Computed values

We ran PBEsol on TiFeAs (space group P-62m) and found that its formation energy from the elements is -0.78 eV/atom.
We ran HLE17 on Na3LuCl6 (space group R3) and found that its electron effective mass m* is 2.64 m₀.
We ran HSE06 on YScO4 (space group Cm) (+0.5% biaxial strain in the (001) plane) and found that its average volume per atom is 11.7 Å^3/atom.
We ran rev-vdW-DF2 on CaNb2In4 (space group #139) and found that its density of states within about 0.2 eV of the Fermi energy is 0.688 states/eV per atom.
We ran r2SCAN on Ca3FeRuO8 (space group R3m) and found that its unit-cell parameter a is 5.532 Å, its lattice parameter c is 19.34 Å, its density is 3.938 g cm⁻³ and its mean distance to the closest neighbouring atom is 1.888 Å.
When Ag2CuIn2 (space group #139) is calculated with HISS, the calculated band-gap energy is 0.00 eV.
When ZrIrSn (space group #189) is calculated with HSE06, the formation energy from the elements is -0.92 eV/atom.
We ran r2SCAN on MnFe3PtCo (space group #25) (remark: doubtful) and found that its orbital moment m_orb of the most strongly magnetic element is 0.046 Bohr magnetons.
Measurements on NaTaO3 (orthorhombic perovskite, Pnma) find a formation enthalpy of -1378 kJ/mol, or -2.856 eV/atom (powder, 298 K, oxide melt solution calorimetry with thermochemical cycle). We ran LDA on NaTaO3 (space group Fd-3m) and found that its formation energy from the elements is -2.85 eV/atom.
When TiAg5 (space group Cmmm) is calculated with SevenNet-l3i5 (machine-learned potential), the average volume per atom is 17.8 Å^3/atom.
When Bi2In2Sb2Te9 (space group #12) is calculated with rev-vdW-DF2, the formation energy from the elements is -0.20 eV/atom.
We ran r2SCAN on Hf2SiGeO8 (space group Cmmm) and found that its calculated minimum direct band gap is 2.249 eV.
We ran GW (G0W0@r2SCAN) on Sr2FeAsO6 (space group #87) (AFM, alternating (001) planes) (remark: doubtful: differences from other cells or methods may come from unequal k-meshes, smearings or other settings) and found that its median optical excitation energy is 8.429 eV.
When PtN2 (space group Pa-3) (+1.6% biaxial strain in the (001) plane) is calculated with LDA, the calculated minimum direct band gap is 1.503 eV.
When SrPtAu4 (space group #187) (at the lattice parameters of SrPtCu4) is calculated with PBEsol+SOC, the density of states within about 0.2 eV of the Fermi energy is 0.196 states/eV per atom.
We ran revTPSS on PdGeS2Se (space group #12) ((010) biaxial strain, ε = -0.75%) and found that its calculated band-gap energy is 1.08 eV.